Calculated properties

compound; symmetry; system; measured; method; result
L12 PtNi3; Pm-3m; +2% biaxial strain in the (110) plane, other dimensions held; -; MEAM (force field); "elastic strain energy 13.40 meV per atom; average in-plane normal stress (+ tensile, − compressive) 8.509 GPa"
tetragonal La3InO; P4/mmm; -; -; PBEsol; "softest optical mode frequency at q = 0 (negative if unstable) 68.57 cm⁻¹; phonon-limited basal-plane resistivity at 300 K 30.46 uOhm cm; e-ph resistivity at 300 K (I ∥ c) 55.83 uOhm cm; electron-phonon coupling strength λ 0.605; electronic mean free path ℓ at 300 K 4.064 nm"
hexagonal dimolybdenum nitride; P63/mmc; -; Mo2N (I41/amd): volume = 11.76 Å³/atom (diffraction); PBEsol; cell volume per atom 11.8 A^3/atom
monoclinic K2SnZn2Te4; C2/m; -; -; LDA; harmonic average of the effective mass of holes over crystal directions 0.442 m0
In3Ga2P3As2; R3m; -; -; r2SCAN; cell volume per atom 24.6 A^3/atom
tetragonal YAgS2; P-421m; -; -; r²SCAN+rVV10; effective mass of electrons 0.49 m0
rhombohedral MgZn4S3Se2; R3m; ε_[1-100] = +1.2%, uniaxial; -; GW (G0W0 from r²SCAN); calculated band gap 2.95 eV
Al2Cl2I3Br; P1; -; -; rVV10; effective mass of electrons 0.84 m0
SeOF2; P21/m; at 4 GPa; SeOF2 (Pca21) at ambient pressure: volume = 16.44 Å³/atom (diffraction); PET-OMat-S+D3(BJ) (machine-learned potential); cell volume per atom 13.6 A^3/atom
HfV3P2; I4mm; -1.5% biaxial strain in the (110) plane; -; HSE06; softest optical mode frequency at q = 0 (negative if unstable) 117.9 cm⁻¹
monoclinic PdPt7Ge2; Cm; -; -; r2SCAN; "length of lattice vector a 7.928 Å; lattice parameter b 7.798 Å; lattice constant c 5.564 Å; density ρ 16.72 g/cm^3; nearest-neighbor distance averaged over all atoms 2.501 Å; interaxial angle β in the conventional cell 111.0 deg"
monoclinic YCuSnSe2S; Cc; (100)-plane biaxial strain: +1.2%; -; r2SCAN; cell volume per atom 24.4 A^3/atom
Ag2InSnSb2; R3m; -; -; WC; calculated band gap 0.00 eV
monoclinic Hg4SSe3; Pm; -; -; PBEsol; heat of formation -0.20 eV per atom
orthorhombic GeZr2TiO8; Cmm2; keeping the HfZr2TiO8 lattice; -; HSE06; calculated band gap 3.68 eV
BaSrLa2Ag8; Immm; -; -; r2SCAN; heat of formation -0.28 eV per atom